Simulation summary

At the PET-OMAD-S (machine-learned potential) level, La-123 (La-123) shows a volume of 13.6 Å³ per atom.
According to SevenNet-l3i5 (machine-learned potential), In4AlN5 (space group R-3m) has a volume of 12.1 Å³ per atom.
In the lab, unstrained CdS (P63mc) shows a band gap of 2.41 eV. According to PBE, wurtzite cadmium sulfide (space group P6$_3$mc) (under +6.75% shear between [0001] and [1$\bar{1}$00]) has a calculated smallest direct gap of 1.000 eV.
At the PBE level, hafnium oxide (space group P4$_2$/nmc) shows an electron effective mass of 0.82 electron masses.
As measured, unstrained ZnS (8H, P63mc) has a band gap of 3.83 eV. At the SCAN level, 8H-ZnS (space group P63mc) (+1.6% biaxial strain in the (0001) plane) shows a calculated band gap of 2.51 eV.
According to rigid-ion Morse (force field), MgZn2O3 (space group Cmc21) (-1% biaxial strain in the (010) plane) has a volume of 11.7 Å³ per atom.
In experiments on Fe (Im-3m), the volume is 11.84 Å³/atom (diffraction). At the PBE level, iron (space group I4/mmm) shows a volume of 10.8 Å³ per atom.
According to r²SCAN, CaRuO2S (space group P4/mmm) (on the lattice of SrRuO2S) (remark: doubtful) has a magnetic moment of 0.20 μB per atom.